Ca1 Cd2 La1 (space group Fm-3m) by HSE06 hybrid DFT → computed band gap Eg 0.0 eV
Hf2 N3 Y1 (space group I4/mmm) by HSE06 hybrid DFT → computed band gap Eg 0.0 eV
RuPtO4 (space group Cmmm) by HISS (remark: doubtful: the run may have ended in a false, metastable or unconverged electronic or spin state; without LO-TO splitting) → highest phonon wavenumber at q = 0 (without LO–TO splitting) 837 cm-1
Ga1 In1 P2 (space group P3m1), at 0.5 GPa by r2SCAN meta-GGA → a 3.991 angstrom, lattice constant c 6.608 angstrom, ρ 4.490 g cm⁻³, ⟨dNN⟩ 2.408 angstrom, shortest Ga nearest-neighbour distance 2.357 angstrom, distance from Ga to its farthest first-shell neighbor 2.420 angstrom
Mg2Lu2Zr (space group I4/mmm) by PET-OMAD-S (machine-learned potential) → lowest optical phonon frequency at Γ (imaginary shown as negative) 59.74 cm-1
Au2 Cu1 (space group I4/mmm) by r2SCAN meta-GGA → a 2.839 angstrom, lattice constant c 11.59 angstrom, ρ 16.27 g cm⁻³, ⟨dNN⟩ 2.689 angstrom
InGa2P2As (space group Cm) by PET-OMAD-S (machine-learned potential) → Hill shear modulus 35.43 GPa, Young's modulus (Voigt–Reuss–Hill average) 90.62 GPa, isotropic Poisson ratio (VRH) 0.279, empirically estimated Vickers hardness 5.349 GPa, polycrystalline P-wave velocity 4.914 km s⁻¹, polycrystalline transverse sound velocity 2.720 km s⁻¹
Ag1 Ba1 Pd1 Sr1 (space group Amm2), +2% isotropic strain within the (001) plane by DFT (PBEsol) → average volume per atom 30 A^3/atom
Be1 H1 Mg1 Sb1 (space group P3m1) by PBEsol+D3(BJ) → DOS within ~0.2 eV of EF 0.131 states/eV per atom
Ge1 Nb1 Ta1 (space group Fmmm), +1% [001] uniaxial strain by HSE06 hybrid DFT → average volume per atom 17 A^3/atom
Au1 K1 Te2 (space group P4/mbm) by DFT-LDA (remark: doubtful: it includes the strain energy of another functional's geometry) → enthalpy of formation -0.5 eV per atom
Cd1 In1 Mn1 (space group Pmmm) by PET-OMat-S (machine-learned potential) → average volume per atom 20 A^3/atom
Ga4 Sr1 Y1 (space group I-4m2) by DFT (PBEsol) → DOS within ~0.2 eV of EF 0.592 states/eV per atom, Hill shear modulus 39.83 GPa, Young's modulus (Voigt–Reuss–Hill average) 99.09 GPa, C11 94.51 GPa, C12 54.82 GPa, C13 34.15 GPa
Pb2 S3 Tl2 (space group C2/m), +2% isotropic strain within the (001) plane by r²SCAN+rVV10 (remark: without LO-TO splitting) → highest phonon wavenumber at q = 0 (without LO–TO splitting) 247 cm-1
Cd1 Cu3 Pd2 (space group P4/mmm) by HSE06 hybrid DFT → enthalpy of formation -0.2 eV per atom
Mn1 O3 Sr2 (space group Immm) by rMS-RPBEl → net spin moment 0.6 μB per atom
L21 YCu2In by rMS-RPBEl → average volume per atom 18 A^3/atom; vs experiment: volume = 17.98 Å³/atom (diffraction)
Hg1 Pb3 Se3 Te1 (space group R3m) by r2SCAN meta-GGA → enthalpy of formation -0.4 eV per atom
La2 S2 Se1 (space group Immm) by r2SCAN meta-GGA → bulk elastic modulus 50 GPa
o-HfO2 (space group Pca2_1), applied [100]–[010] shear of +2.4% by PET-OMat-S (machine-learned potential) → ΔE vs. the undeformed cell 2.471 meV/atom, τ_shear 2.950 GPa
Al1 Cu1 Hg2 Te4 (space group I-42m) by r2SCAN meta-GGA → CBM effective mass 0.05 mₑ
BC8 Si, -2.4% biaxial strain parallel to (001), zero out-of-plane strain by WC → ΔE vs. the undeformed cell 15.14 meV/atom, ⟨σ∥⟩ (tension positive) -5.911 GPa
GaSc2BP4 (space group Pm) by PET-OMat-S (machine-learned potential) → average volume per atom 17 A^3/atom
O4 Si1 Ti1 (space group Cmmm) by DFT (PBEsol) → bulk elastic modulus 257 GPa
Cl1 H1 In1 (space group I4/mmm), at 4 GPa by DFT (PBEsol) → lowest optical phonon frequency at Γ (imaginary shown as negative) 39.02 cm-1
Ag2 Co1 In1 Pd1 (space group P3m1), +2.4% isotropic strain within the (0001) plane by MACE-MPA-0 (machine-learned potential) → average volume per atom 19 A^3/atom
Cu1 Mg1 Ti1 Zn1 (space group F-43m) by DFT (PBEsol) → average volume per atom 15 A^3/atom
H6 Hg1 Ru1 Sr1 (space group R3m) by PBE0 → C33 48.58 GPa, C44 10.48 GPa, isotropic Poisson ratio (VRH) 0.300, polycrystalline P-wave velocity 3.283 km s⁻¹, polycrystalline transverse sound velocity 1.756 km s⁻¹, Debye temperature from elastic constants 259.5 K
Hf1 O4 Sn2 (space group P4_2/mbc) by HSE06 hybrid DFT (remark: doubtful) → harmonic mean of the directional hole effective masses 0.990 mₑ
Ag2 Au2 Ba1 Ca1 (space group P-3m1), at 4 GPa by r²SCAN+D3(BJ) → DOS within ~0.2 eV of EF 0.285 states/eV per atom
Cl4 Cs1 Li3 (space group Cmmm) by r2SCAN meta-GGA → largest normal-mode wavenumber at the simulation cell's Brillouin-zone center 308.6 cm-1
As1 Au2 Ca2 P1 (space group P3m1) by r2SCAN meta-GGA (remark: doubtful; without LO-TO splitting) → highest phonon wavenumber at q = 0 (without LO–TO splitting) 223 cm-1